Simulation summary

r²SCAN run on SiV₅ (Cmmm, #65) finished: theoretical band gap = 0.00 eV
r²SCAN run on AgBiF₂S(110) surface (Cmcm, #63), thickness t = 11.0 Å finished: ionization energy = 6.12 eV
GGA-PBEsol run on Al₃As₂Ga₃P₄ (Cm, #8), neutral Ga-on-As antisite (Ga_As) (site 2 of 2), supercell size: 36 atoms, reference: pure elements (remark: doubtful) finished: formation energy = 2.62 eV
PBE0-1/3 run on Ca₃OSi (Imma, #74), substitutional Ti impurity at the Ca site (Ti_Ca) (11-fold site), dopant: Ti, 16.7% finished: theoretical widest gap near the Fermi level = 0.866 eV, theoretical gap between filled and empty levels = 0.866 eV, net spin moment of the cell = 2 μB, largest spin moment on one atom = 1.357 μB; vs experimental value: undoped Ca3OSi (Imma): band gap 0.87 eV (powder, diffuse reflectance)
r²SCAN run on C₂GaV₄ (Cmcm, #63), substitutional Cd impurity at the Ga site (Cd_Ga), substituted fraction x = 1/6 finished: lattice constant a = 3.046 Å, lattice constant b = 9.985 Å, lattice constant c = 10.43 Å, mean distance from the doped site to its 6 nearest neighbours = 2.612 Å, change in volume per atom = 1.237 %
GGA-PBEsol run on Ni₄Pd₄Rh(110) surface (I4/mmm, #139), thickness t = 11.2 Å (remark: doubtful) finished: spin polarisation near the Fermi level = -55.13 %
r²SCAN run on TaRh (P4/nmm) finished: lattice constant a = 3.261 Å, lattice constant c = 6.026 Å
GAM run on MnC₆N₆H₈O₂ (C2/m, #12) finished: largest spin moment on one atom = 4.557 μB
rMS-RPBEl run on WN (Pm-3m), (110) surface, 12.5 Å film finished: work function = 3.44 eV; vs experimental value: WN (phase not stated): work function 5 eV (capacitor top electrode material)
LDA run on Sc₅Sn₃ (P6₃/mcm, #193), neutral H at an interstitial site (Hᵢ), 32-site supercell finished: density of states within about 0.4 eV of the Fermi level = 0.753 states/eV per atom
GGA-PBEsol run on GeO₆Si₂ (C222, #21) finished: theoretical band gap = 4.59 eV
HSE run on Eu₂IP (R3̄m, #166), neutral missing I atom (v_I), 28-site supercell finished: net spin moment of the cell = 99 μB, largest spin moment on one atom = 6.934 μB
GGA-PBEsol run on Al₃Ca₂ (Fdd2, #43) finished: lowest optical phonon at the zone centre (negative if imaginary) = 113.5 cm⁻¹
r²SCAN run on orthorhombic ordered ZnS0.75Se0.25 (No. 26), B substitutional on Zn (site 2 of 4), substitution level 1/16 (remark: doubtful: the moment doesn't fit the electron count, so bands are partly filled on this k-mesh) finished: net spin moment of the cell = 0.630 μB, largest spin moment on one atom = 0.123 μB
HSE run on Ti2NbRu6Al3 (P-3m1), (10-10) surface, 3.7 Å film finished: theoretical band gap = 0.00 eV
r2SCAN+D3(BJ) run on MoSTe (Pnma, #62), substitutional Cl impurity at the S site (Cl_S), substituted fraction x = 1/8 finished: lattice constant a = 13.89 Å, lattice constant b = 3.340 Å, lattice constant c = 5.733 Å, mean distance from the doped site to its 3 nearest neighbours = 2.483 Å, change in volume per atom = -0.025 %
HSE run on Al₅FeRu₄(110) surface (P4/mmm, #123), thickness t = 4.2 Å finished: theoretical band gap = 0.00 eV
HSE run on Ca5As4P4 (C2/m), (010) surface, 18.1 Å film finished: theoretical band gap = 1.84 eV
r2SCAN+SOC run on Rh₄SbSn₃Sr₂ (P4̄m2, #115), neutral Sb-on-Rh antisite (Sb_Rh) (site 2 of 3), 30-site supercell finished: density of states within about 0.4 eV of the Fermi level = 0.505 states/eV per atom
PET-OMat-S (machine-learned potential) run on ordered PbSe₀.₈Te₀.₂(110) surface (I4/mmm, #139), thickness t = 12.4 Å finished: surface energy = 0.11 J/m2
optPBE-vdW run on In2Te (C2/m), (001) surface, 18.5 Å film finished: density of states within about 0.2 eV of the Fermi level = 0.311 states/eV per atom
r²SCAN run on B2 TcV(110) surface, thickness t = 8.5 Å finished: theoretical band gap = 0.00 eV
HSE run on B₂InNb₄P(112̄0) surface (P6̄m2, #187), thickness t = 4.9 Å finished: density of states within about 0.2 eV of the Fermi level = 0.341 states/eV per atom
r²SCAN run on atokite (Pd₃Sn), substitutional Ru impurity at the Sn site (Ru_Sn), substituted fraction x = 1/8 finished: lattice constant a = 3.993 Å, mean distance from the doped site to its 12 nearest neighbours = 2.796 Å, change in volume per atom = -0.728 %
GGA-PBEsol run on AtBaH₂ (Cm, #8), neutral At self-interstitial (Atᵢ), 32-site supercell (remark: doubtful: the cell, or its vacuum, may be too small for this result) finished: net spin moment of the cell = 0.321 μB, largest spin moment on one atom = 0.084 μB
GGA-PBEsol run on Au₅Cu₆Ni (Cmmm, #65) finished: density of states within about 0.4 eV of the Fermi level = 0.330 states/eV per atom, shear modulus (Hill average) = 51.61 GPa, Young's modulus (Hill average) = 141.1 GPa, Poisson's ratio (Hill average) = 0.366, longitudinal speed of sound in a polycrystal = 4.120 km/s, transverse speed of sound in a polycrystal = 1.891 km/s
GGA-PBEsol run on Mn2AsSb (P-6m2), (11-20) surface, 3.7 Å film finished: surface energy = 0.83 J/m2
MEAM (force field) run on CoCrMn₇ (Fmm2, #42) finished: elastic Debye temperature = 348.0 K
GGA-PBEsol run on AgCoLa₂(110) surface (P2₁/m, #11), thickness t = 10.3 Å finished: density of states within about 0.2 eV of the Fermi level = 0.809 states/eV per atom
GGA-PBEsol run on Al5P3AsSb (R3m) finished: formation energy = -0.41 eV/atom
TPSS run on rutile ruthenium(IV) oxide, substitutional Br impurity at the O site (Br_O), substituted fraction x = 1/16 finished: density of states within about 0.4 eV of the Fermi level = 0.636 states/eV per atom
WC run on LaCo4B4 (P42/n) finished: theoretical band gap = 0.00 eV